Calculated properties

Compound & Space group & System & Functional & Remark & Result & observed \\
\hline
TcBr3 & P63/mcm & - & r²SCAN+SOC & - & E_MCA 0.96 meV per magnetic atom & - \\
Hg0.5Zn0.5S0.25Se0.75/Zn0.75Cd0.25S0.625Te0.375 heterojunction, coherently strained to (001)-oriented ZnSe & - & - & HSE06+SOC & the hole barrier from the first layer into the second missed its lab check & conduction band lineup (Zn0.75Cd0.25S0.625Te0.375 measured from Hg0.5Zn0.5S0.25Se0.75) 1.075 eV & - \\
La2MgIr4Sn3 & P-4m2 & - & r²SCAN & - & universal anisotropy index (5G_V/GR + KV/KR − 6) 0.33 & - \\
Mg3Nb2O8 & Cmce & Nb-site W (WNb) & r²SCAN with HSE06 band edges & - & PL band width W(300 K) for hole capture by the 0 state 0.80 eV & - \\
β-Ag8Se6Sn & - & on the r2SCAN structure & G0W0 and the Wannier-Mott model, for the lowest exciton, which may be dark or indirect & it relaxed far from the starting structure; with the binding by the Wannier–Mott model & calculated Eg,opt 0.89 eV & band gap 0.8 eV (powder, optical absorption) \\
AuGeOSc4 & Cmcm & 197Au Mössbauer spectroscopy & r²SCAN & - & ΔEQ(Au) 2.75 mm/s; principal EFG component Vzz at the Au site 25.8 ×10²¹ V/m²; quadrupole asymmetry parameter for gold 0.16 & - \\
I4/mmm Gd2BiO2(001) on Cmc21 Bi2SiO5(100) & - & - & r²SCAN+rVV10 with HSE06 band edges & this method failed a lab check: a barrier's change between two metals on one substrate; 4f levels left out & electron barrier height 0.75 eV & - \\
CoFeIrV & Pmmm & - & r²SCAN+SOC & - & m_orb(Ir) for M ∥ a 0.055 μ_B & - \\
ZrAl3(001) deposited on LaAsTe(001) & - & - & r²SCAN+rVV10 with HSE06 band edges & this method failed a lab check: a barrier's change between two metals on one substrate & hole barrier height 0.32 eV & - \\
RbAuGeS3 & C2/m & 197Au Mössbauer spectrum & r²SCAN+rVV10 & - & ΔEQ(Au) -6.10 mm/s; principal EFG component Vzz at the Au site -57.5 ×10²¹ V/m²; quadrupole asymmetry parameter for gold 0.02 & - \\
ordered ZnTe0.5Se0.5 & Cm & - & r²SCAN+rVV10 & - & square root of the per-axis mean-square displacement (MSD) of Zn at 298 K 0.119 Å; square root of the per-axis mean-square displacement (MSD) of Te at 298 K 0.103 Å; square root of the per-axis mean-square displacement (MSD) of Se at 298 K 0.102 Å & - \\
Ni3Cu & C2/m & - & r²SCAN+SOC & - & magnetocrystalline anisotropy constant 0.23 MJ/m³; E_MCA 0.021 meV per magnetic atom; magnetic anisotropy field HK 1.1 T & - \\